DFT results

Formula; Space group; System; lab value; Theory; Result
TaZr2P3; I4/mmm; -; -; PBEsol; "elastic tensor component C33 409.3 GPa; elastic tensor component C44 47.90 GPa; isotropic Poisson ratio (VRH) 0.275; polycrystalline P-wave velocity 6.120 km/s; speed of sound (shear waves, polycrystal) 3.408 km/s; θD from the mean sound velocity 438.1 K"
tetragonal BaFe2As2; I4/mmm; -; volume 20.43 Å³/atom (293 K, diffraction); SevenNet-l3i5 (machine-learned potential); atomic volume 20.1 Å³ per atom
Al3P3N8; P-6; -; -; LDA; "crystal density 3.197 g/cm³; average nearest-neighbor distance 1.656 Å; unit cell dimension a 7.753 Å; c 2.852 Å; P-site bond length averaged over the 4 nearest neighbours 1.668 Å"
NbRu; P4/mmm; 12 GPa; NbRu (P4/mmm) at ambient pressure: volume 15.88 Å³/atom (diffraction); PBEsol; atomic volume 14.8 Å³ per atom